Computed values

Task: estimate the PBE+D3(BJ) result for MgCdZn4O6 in Cm, no. 8.
Answer: calculated band gap E_g 0.74 eV

Task: estimate the PBE0 result for ordered Ga0.5Al0.5Sb in P-4m2, no. 115 (remark: doubtful: the step to a band edge, which was taken from another method's bands, may not hold here).
Answer: calculated band gap E_g 1.53 eV

Task: estimate the HSE06@PBE result for AlB3N4 in Imm2, no. 44 (at 1.5 gigapascals).
Answer: calculated band gap E_g 4.61 eV

Task: estimate the PW91 result for AuSbSSe in Amm2, no. 38 (at 2 gigapascals).
Answer: calculated band gap E_g 0.00 eV

Q: What does PW91 give for NbWMo in P3m1, no. 156 (at 2 gigapascals)?
A: The calculated band gap E_g is 0.00 eV.

Task: estimate the r2SCAN meta-GGA result for Cd2V2O7 in C2/m, no. 12.
Answer: calculated band gap E_g 2.82 eV

In experiments on GaAlO3 (alloy, R-3c), the band gap is 6.45 eV (film, XPS energy-loss onset).
Q: What does HSE06@PBE give for GaAlO3 in R3, no. 146 (biaxial ε_∥ = +0.75%, (0001) plane)?
A: The calculated band gap E_g is 5.15 eV.

Task: estimate the DFT (PBEsol) result for GeSb2Te4 in R-3m, no. 166 (biaxial ε_∥ = -0.5%, (0001) plane).
Answer: calculated band gap E_g 0.00 eV